monoclinic Ni₃PtGeSi₃ (No. 6), at 4 GPa
functional: PBEsol
lattice parameter along the a axis: 5.232 Å
b: 3.414 Å
c-axis length: 5.679 Å
ρ: 8.644 g/cm^3
mean NN distance: 2.305 Å
shortest Ni–neighbor distance in the first coordination shell: 2.279 Å

NbWCr2N2 (P4/nmm), P4/nmm order with 50% unlike pairs
functional: PBE
lattice parameter along the a axis: 2.998 Å
c-axis length: 14.67 Å
ρ: 10.29 g/cm^3
mean NN distance: 2.065 Å

Ba2CdHgS4 (Pmn21)
functional: PBEsol
lattice parameter along the a axis: 4.158 Å
b: 7.308 Å
c-axis length: 14.01 Å
ρ: 5.587 g/cm^3
mean NN distance: 2.645 Å

monoclinic Ni₄WNb₃Si₄ (No. 6), (001)-plane biaxial strain: -0.8%
functional: PBEsol
lattice parameter along the a axis: 6.097 Å
b: 3.601 Å
c-axis length: 7.060 Å
ρ: 8.675 g/cm^3
mean NN distance: 2.379 Å
shortest Nb–neighbor distance in the first coordination shell: 2.608 Å

hexagonal NbTaC₂ (No. 187)
functional: PBE
lattice parameter along the a axis: 3.712 Å
c-axis length: 4.425 Å
ρ: 9.367 g/cm^3
mean NN distance: 2.143 Å
shortest C–neighbor distance in the first coordination shell: 2.143 Å
longest C–neighbour distance in the first coordination sphere: 2.213 Å

trigonal TiSi₃O₈ (No. 156)
functional: PBEsol
lattice parameter along the a axis: 5.381 Å
c-axis length: 8.979 Å
ρ: 1.918 g/cm^3
mean NN distance: 1.630 Å

AgInFe2Te4 (I-42m)
functional: PBEsol
lattice parameter along the a axis: 6.140 Å
c-axis length: 12.21 Å
ρ: 6.092 g/cm^3
mean NN distance: 2.600 Å
shortest Fe–neighbor distance in the first coordination shell: 2.539 Å
longest Fe–neighbour distance in the first coordination sphere: 2.539 Å

hexagonal Fe₄TbB (No. 191)
functional: PBE
lattice parameter along the a axis: 5.065 Å
c-axis length: 7.035 Å

trigonal Mo₂Zr₃HfN₆ (No. 164), (112̄0)-plane biaxial strain: -0.5%
functional: PBEsol
lattice parameter along the a axis: 3.001 Å
c-axis length: 17.15 Å
ρ: 8.996 g/cm^3
mean NN distance: 2.224 Å
shortest Zr–neighbor distance in the first coordination shell: 2.286 Å
longest Zr–neighbour distance in the first coordination sphere: 2.306 Å

MoO₃, 2D sheet
functional: r²SCAN
lattice parameter along the a axis: 3.673 Å
z_max − z_min of the atomic positions: 6.289 Å
shortest O–neighbor distance in the first coordination shell: 1.670 Å
longest O–neighbour distance in the first coordination sphere: 1.937 Å

TaV6N7 (R-3)
functional: r²SCAN
lattice parameter along the a axis: 7.842 Å
c-axis length: 7.127 Å
ρ: 7.673 g/cm^3
mean NN distance: 1.950 Å

cubic GaNi₂Ru (No. 225), at 8 GPa
functional: PBE
lattice parameter along the a axis: 5.783 Å
ρ: 9.896 g/cm^3
mean NN distance: 2.504 Å
shortest Ga–neighbor distance in the first coordination shell: 2.504 Å
longest Ga–neighbour distance in the first coordination sphere: 2.504 Å
volumetric change: -3.811 %

monoclinic W₂SSe₃ (No. 10), (001)-plane biaxial strain: +2%
functional: PBE+D3(BJ)
lattice parameter along the a axis: 5.733 Å
b: 3.314 Å
c-axis length: 12.56 Å
ρ: 8.858 g/cm^3
mean NN distance: 2.483 Å
shortest S–neighbor distance in the first coordination shell: 2.417 Å

LiBS2 (R3m)
functional: PBE
lattice parameter along the a axis: 3.376 Å
c-axis length: 18.73 Å
ρ: 2.207 g/cm^3
mean NN distance: 1.976 Å
shortest B–neighbor distance in the first coordination shell: 1.763 Å
longest B–neighbour distance in the first coordination sphere: 1.763 Å

alpha-AlF₃, (0001)-plane biaxial strain: +3%
functional: PBEsol
lattice parameter along the a axis: 5.129 Å
c-axis length: 12.43 Å
ρ: 2.955 g/cm^3
mean NN distance: 1.812 Å
shortest Al–neighbor distance in the first coordination shell: 1.812 Å
longest Al–neighbour distance in the first coordination sphere: 1.812 Å
observed: unstrained AlF3 (R-3c): a = 4.93 Å, density 3.07 g/cm³ (288 to 298 K)

orthorhombic Ta₂V₂SrO₉ (No. 36)
functional: PBE+U
lattice parameter along the a axis: 24.78 Å
b: 5.615 Å
c-axis length: 5.514 Å

tetragonal Ru₆MoNb (No. 123), (001)-plane biaxial strain: +2%
functional: r²SCAN
lattice parameter along the a axis: 3.930 Å
c-axis length: 7.543 Å
ρ: 11.34 g/cm^3
mean NN distance: 2.708 Å
shortest Ru–neighbor distance in the first coordination shell: 2.692 Å
longest Ru–neighbour distance in the first coordination sphere: 2.779 Å

W2Co3Si (P63/mmc)
functional: PBE
lattice parameter along the a axis: 4.762 Å
c-axis length: 7.396 Å

NaMgBi (P4/nmm)
functional: r²SCAN
lattice parameter along the a axis: 4.716 Å
c-axis length: 7.796 Å
ρ: 4.909 g/cm^3
mean NN distance: 3.058 Å
observed: a = 4.712 Å (single crystal, 298 K, single-crystal X-ray diffraction)

Sr2HfTiO6 (P4/mmm)
functional: PBEsol
lattice parameter along the a axis: 5.644 Å
c-axis length: 4.023 Å
ρ: 6.448 g/cm^3
mean NN distance: 2.137 Å
shortest O–neighbor distance in the first coordination shell: 1.939 Å
longest O–neighbour distance in the first coordination sphere: 2.052 Å

Zr3Ti3In2C2 (P-4m2), +0.75% biaxial strain in the (001) plane
functional: PBE
lattice parameter along the a axis: 4.458 Å
c-axis length: 8.780 Å
ρ: 6.386 g/cm^3
mean NN distance: 2.375 Å
shortest Zr–neighbor distance in the first coordination shell: 2.229 Å
longest Zr–neighbour distance in the first coordination sphere: 2.273 Å

tetragonal Mn₂TiP (No. 141)
functional: PBE
lattice parameter along the a axis: 3.561 Å
c-axis length: 31.12 Å

cubic LaB₆ (No. 221), at 8 GPa
functional: r²SCAN
lattice parameter along the a axis: 4.096 Å
ρ: 4.925 g/cm^3
mean NN distance: 1.830 Å
shortest B–neighbor distance in the first coordination shell: 1.633 Å
longest B–neighbour distance in the first coordination sphere: 1.741 Å
volumetric change: -4.042 %
observed: LaB6 (Pm-3m) at ambient pressure: a = 4.145 Å; LaB6 (cubic, CsCl type, Pm-3m) at ambient pressure: density 4.72 g/cm³

CdI2-type FeBr₂ (No. 164)
functional: rev-vdW-DF2
lattice parameter along the a axis: 3.676 Å
c-axis length: 6.224 Å
ρ: 4.917 g/cm^3
mean NN distance: 2.603 Å
observed: a = 3.772 Å (CdI2 type), density 4.64 g/cm³ (CdI2 type)

rhombohedral Ni₂CoRu₂Si₁₀ (No. 160), at 12 GPa
functional: r²SCAN
lattice parameter along the a axis: 3.740 Å
c-axis length: 47.62 Å
ρ: 5.693 g/cm^3
mean NN distance: 2.278 Å
shortest Co–neighbor distance in the first coordination shell: 2.217 Å
longest Co–neighbour distance in the first coordination sphere: 2.297 Å

TiNbO4 (I-4m2), +3% uniaxial strain along [001]
functional: PBEsol
lattice parameter along the a axis: 3.869 Å
c-axis length: 9.859 Å
ρ: 4.608 g/cm^3
mean NN distance: 1.983 Å
shortest Nb–neighbor distance in the first coordination shell: 1.982 Å
longest Nb–neighbour distance in the first coordination sphere: 2.026 Å

rhombohedral Li₈GeO₆ (No. 148), (0001)-plane biaxial strain: +1.6%
functional: PBEsol
lattice parameter along the a axis: 5.416 Å
c-axis length: 14.55 Å
ρ: 3.021 g/cm^3
mean NN distance: 1.935 Å
shortest Ge–neighbor distance in the first coordination shell: 1.965 Å
longest Ge–neighbour distance in the first coordination sphere: 1.965 Å

monoclinic Ni₄SiGe₃ (No. 6), (010)-plane biaxial strain: +2%
functional: PBE
lattice parameter along the a axis: 5.462 Å
b: 3.339 Å
c-axis length: 5.916 Å
ρ: 7.399 g/cm^3
mean NN distance: 2.349 Å
shortest Si–neighbor distance in the first coordination shell: 2.290 Å

triclinic FeMn₂P₁₂ (No. 2)
functional: PBE
lattice parameter along the a axis: 5.097 Å
b: 5.845 Å
c-axis length: 16.57 Å

monoclinic Ru₂Pt₂GeSi₃ (No. 6), (001)-plane biaxial strain: +3%
functional: r²SCAN
lattice parameter along the a axis: 5.839 Å
b: 3.296 Å
c-axis length: 6.234 Å
ρ: 10.37 g/cm^3
mean NN distance: 2.441 Å
shortest Si–neighbor distance in the first coordination shell: 2.421 Å

BiSbSe₂Te, 2D sheet
functional: PBE
lattice parameter along the a axis: 4.210 Å
mean NN distance: 2.925 Å
z_max − z_min of the atomic positions: 7.247 Å

trigonal MoSSe (No. 156)
functional: PBE+D3(BJ)
lattice parameter along the a axis: 3.211 Å
c-axis length: 24.78 Å
ρ: 6.213 g/cm^3
mean NN distance: 2.454 Å
shortest Se–neighbor distance in the first coordination shell: 2.514 Å
longest Se–neighbour distance in the first coordination sphere: 2.524 Å
observed: MoSSe (P3m1): a = 3.25 Å (film, 1 layer, 13 K, STM height profile)